First-principles data

[HSE] MgCaSr14 (P4/mmm): electronic DOS in a window of about ±0.4 eV centered on the Fermi energy = 1.026 states/eV per atom
[GGA-PBEsol] SnHgLa4Mg2 (Pmmm): volume per atom = 29.2 Å³/atom
[r²SCAN+rVV10] CuV2F12, O substituting for F (site 6 of 6) in a sheet, 2.08% O (remark: doubtful): VBM depth below vacuum = 8.37 eV
[WC] Mn2MgP2O8F2 (P-1), substitutional Sn impurity at the P site (Sn_{P}), 1 in every 4 substituted: net spin magnetic moment per cell = 1 μ_B, maximum local spin moment = 3.540 μ_B
[LAK] Pd2MgAl (P4/mmm) (remark: doubtful: the cell and its end members may not have kept one structure): formation energy referenced to the Pm-3m phases of PdAl and PdMg = -25.33 meV/atom
[TASK] La3Ni4Si2 (C2/m), (110) surface, 14.9 Å film: vacuum work function = 2.90 eV
[mTASK] perovskite CuSeO3 (Pnma), Te substituting for Se, 25% Te: net spin magnetic moment per cell = 4 μ_B, maximum local spin moment = 0.687 μ_B
[HSE] Al6Ga2N7P (P3m1): ΔH_f = -1.09 eV atom⁻¹
[LDA] CrAs2(010) slab (Cmc2_1), 22.7 Å thick film: calculated energy band gap = 0.00 eV
[LDA] GaZnTiZr (I-4m2) (remark: doubtful: it includes the strain energy of another functional's geometry): ΔH_f = -0.41 eV atom⁻¹
[r²SCAN+D3(BJ)] HfSe3 (P21/m), Na substituting for Hf, 25% Na: calculated max. energy gap near E_F = 0.250 eV, calculated electronic gap between occupied and empty levels = 0.000 eV; vs lab value: undoped HfSe3 (P21/m): band gap 1.02 eV
[r²SCAN] InNi4Zr (F-43m): electronic DOS in a window of about ±0.4 eV centered on the Fermi energy = 0.800 states/eV per atom
[r²SCAN] SnInZr2 (P4/mmm), substitutional Pb impurity at the In site (Pb_{In}), 1 in every 8 substituted: energy of substitution = 0.57 eV
[r²SCAN] Ga2CuPt4La (R-3m), substitutional Zn impurity at the Ga site (Zn_{Ga}), 25% Zn-doped: unit-cell edge length a = 4.253 Å, lattice parameter c = 26.63 Å, mean distance between the dopant and its 7 nearest neighbours = 2.616 Å, per-atom volume change ΔV/V_0 = -0.319 %
[HISS] Sn4Ti6Hf(10-11) slab (R-3m), 14.3 Å thick film: calculated energy band gap = 0.00 eV
[HSE] SnPbSSe(010) slab (Cm), 18.8 Å thick film: VBM depth below vacuum = 4.66 eV
[MACE-MPA-0 (machine-learned potential)] Sn8Ni3Mn (P422): polycrystalline shear modulus in the Voigt-Reuss-Hill approximation = 32.14 GPa, VRH Young's modulus = 84.41 GPa, highest zone-center phonon frequency of the computed cell = 167.5 cm^-1, formation energy referenced to the I4/mcm phases of NiSn2 and MnSn2 = 15.51 meV/atom, polycrystalline Poisson's ratio ν (Hill average) = 0.313, v_L (polycrystal) = 3.778 km/s
[r²SCAN+rVV10] FeCuO3 (R-3) (remark: not the ground state; doubtful: it includes the strain energy of another functional's geometry): ΔH_f = -1.17 eV atom⁻¹
[r²SCAN] YB (Cmcm): unit-cell edge length a = 3.567 Å, cell length b = 12.97 Å, lattice parameter c = 3.192 Å
[rSCAN] Al3Ag2Ni (P-6m2), neutral Ni vacancy (V_{Ni}), 24-atom supercell, referenced to the pure elements (remark: doubtful: it includes the strain energy of another functional's geometry): formation energy = 1.18 eV
[HSE] HMnCl3, Cu substituting for Mn in a sheet, 1 in 6 (remark: not the ground state; doubtful): VBM depth below vacuum = 7.37 eV
[EV93] ordered Cs0.4Li0.6I (C2/m), substitutional Te impurity at the I site (Te_{I}) (3-fold site), 6.67% Te-doped: net spin magnetic moment per cell = 1 μ_B, maximum local spin moment = 0.444 μ_B
[HSE] Cs2GeBr6 (Fm-3m), (110) surface, 7.5 Å film: average nearest-neighbor distance = 2.753 Å, film thickness t from the outermost nuclear positions = 7.186 Å, minimum nearest-neighbour distance = 2.450 Å
[PET-OMat-S (machine-learned potential)] Ti2NbCo (P4/mmm): softest optical mode frequency at q = 0 (negative if unstable) = 138.2 cm^-1
[GGA-PBEsol] ordered W2.5Mo0.5Al (P-4m2), neutral Mo vacancy (V_{Mo}), calculated in a cell of 32 atoms: electronic DOS in a window of about ±0.4 eV centered on the Fermi energy = 0.470 states/eV per atom
[BEEF-vdW] TaPtS2Se2 (Cm), sheet, 1 layer: cleavage energy = 0.24 J/m^2
[r²SCAN] W3Nb2Si3C8 (P3m1), substitutional In impurity at the Nb site (In_{Nb}) (site 1 of 2), 12.5% In-doped: unit-cell edge length a = 3.163 Å, lattice parameter c = 22.62 Å, mean distance between the dopant and its 4 nearest neighbours = 2.185 Å, per-atom volume change ΔV/V_0 = 0.097 %
[BEEF-vdW] ordered Cd0.2Hg0.2Zn0.6Te(11-20) slab (R3m), 4.4 Å thick film: calculated energy band gap = 1.89 eV
[SevenNet-l3i5 (machine-learned potential)] ScZrNi2 (Fm-3m), (110) surface, 8.9 Å film: surface energy = 0.94 J/m^2
[OFR2] ordered SrPbSTe0.5Se0.5 (Pm): calculated energy band gap = 1.78 eV
[GGA-PBEsol] Bi2CdK2Rb2 (R-3m), substitutional Hg impurity at the Cd site (Hg_{Cd}), 1 in every 4 substituted: energy of substitution = -0.22 eV
[MACE-MPA-0 (machine-learned potential)] ordered Ta1.5Nb0.5CN (P3m1), neutral C antisite on the N site (C_{N}) (next to 4 Ta), 32-atom supercell, referenced to the pure elements (remark: doubtful: it relaxed to a cell whose proportions differ from the given one's by over 8%): formation energy = 1.13 eV